Al2NP (#26)
functional: PBEsol
calculated band gap Eg: 0.48 eV

AlCu (R-3m)
functional: r2SCAN
300 K lattice-scattering resistivity in the basal plane: 5.308 μΩ-cm
phonon contribution to the c-axis resistivity at room temperature: 6.094 μΩ-cm
λ: 0.308
electron mean free path at room temperature: 15.90 nm
measured: AlCu (body-centered orthorhombic): resistivity 11.4 μΩ cm

anti-La2O3-type Mg3Sb2, under 1 GPa
functional: PBEsol
remark: without LO-TO splitting
highest-frequency Γ mode without LO–TO splitting: 251 cm⁻¹

gamma-AlTi (#123)
functional: PBEsol
Debye characteristic temperature from elastic data: 567.5 K

CMo2N2Zr (#156)
functional: PBEsol
lowest zone-centre optic mode frequency (negative when imaginary): 103.2 cm⁻¹

AlInP2 (#156)
functional: r2SCAN+D4
remark: without LO-TO splitting
highest-frequency Γ mode without LO–TO splitting: 424 cm⁻¹

hcp Hf (P63/mmc), at 6 GPa
functional: PBEsol
atomic volume: 20.5 Å³/atom
measured: Hf (P63/mmc) at ambient pressure: volume 22.38 Å³/atom (diffraction)

STeZn2 (#115)
functional: PET-OMAD-S (machine-learned potential)
bulk elastic modulus: 60 GPa